First-principles data

C2 N6 Zr7 [P4₃32, #212] by GGA-PBEsol → mean atomic volume 12.7 Å³ per atom
Al4 Fe5 Si1 [P4/mmm, #123] by r²SCAN → mean atomic volume 12.0 Å³ per atom
Bi1 Li1 Mg7 O16 Sn3 [P1, #1] by HSE → calculated energy band gap 3.31 eV
α-NaFeO2 [R-3m] by PBE0 → mean atomic volume 10.6 Å³ per atom; vs experimental value: NaFeO2 (Pna21): volume = 13.60 Å³/atom (diffraction)
LaAl4C3N [P-1] by r²SCAN → mean atomic volume 12.4 Å³ per atom
Ag3 Au5 Pt4 [Cm, #8] by r²SCAN → shear modulus 43 GPa, Young's modulus 120 GPa
Ba1 O16 Sr7 Zn8 [Pm, #6], (111̄)-oriented surface by r²SCAN → surface energy per unit area 1.01 J m-2
Au3 Te3 Y1 [R3̄, #148] by r2SCAN+rVV10 → mean atomic volume 26.6 Å³ per atom
B3 Cu1 O5 [P2₁2₁2₁, #19] by derived from HSE06, and from the study of self-trapping (r2SCAN, with the carrier's self-interaction removed), with any spin-orbit correction → calculated conduction band minimum relative to the small hole polaron level, with any spin-orbit correction to Eg 2.51 eV
Cd2 Cu4 Ga4 Na1 Zn1 [P4/mbm, #127], (212)-oriented surface by r²SCAN → surface energy per unit area 0.88 J m-2
Co2 Zn3 [P4₁32, #213] by r²SCAN → calculated energy band gap 0.00 eV
Fe2 O3 [Cmcm, #63] by r²SCAN → shear modulus 28 GPa, Young's modulus 74 GPa; vs experimental value: Fe2 O3 (hematite, R-3c): shear modulus = 91 GPa (298 K), Young's modulus = 275 GPa
In2S3 [Pbcn] by r2SCAN+rVV10 → ρ 5.06 g/cm³, energy relative to competing phases 29 meV/atom, cohesive energy 3.63 eV/atom; vs experimental value: In2S3 (I41/amd): cohesive energy = 3.45 eV per atom (heats of formation); In2S3 (β, I41/amd): density = 4.61 g/cm³
Sc2Te2Se [Immm] by r²SCAN → E_f -1.57 eV/atom
Hf3 Rh4 Te4 [P4̄3m, #215], (110)-oriented surface by r²SCAN (remark: may be polar) → surface energy per unit area 1.24 J m-2
Cu1 N2 O6 [Pmc2₁, #26] by r2SCAN+U+rVV10 → total magnetic moment per atom 0.00 μ_B/atom
Au1 Rh1 Sn2 [C2/m, #12] by r²SCAN → E_f -0.34 eV/atom
Co2 Mn1 Si2 [P3̄m1, #164], (112̄0)-oriented surface by r²SCAN → surface energy per unit area 1.80 J m-2
Bi2 Ca7 O6 Si1 [Ccce, #68] by HSE → calculated smallest valence-to-conduction band separation at the same k-point 1.85 eV
Cu6 La1 O24 Ti8 [Pmmm, #47] by r²SCAN (remark: the magnetic order is undecided) → maximum magnetic moment on an individual atom 0.65 μ_B, saturation magnetisation μ_0M_s 0.03 T, energy change from FM to the most stable non-FM ordering -4.9 meV per magnetic atom
C6 Hf4 Sc4 Sn1 [P2/m, #10] by r²SCAN → E_f -0.89 eV/atom
Al1 Ga1 Mg1 Se2 Te2 [C2, #5] by r2SCAN+rVV10 → ρ 4.43 g/cm³, energy relative to competing phases 45 meV/atom, cohesive energy 3.53 eV/atom
Al1 La1 S6 Si2 [R3, #146] by r²SCAN → high-frequency dielectric constant ε∞ (r2SCAN) 5.29
Gd3ScO6 [Cmc21], (110) surface by r²SCAN → E_vac − E_VBM 5.33 eV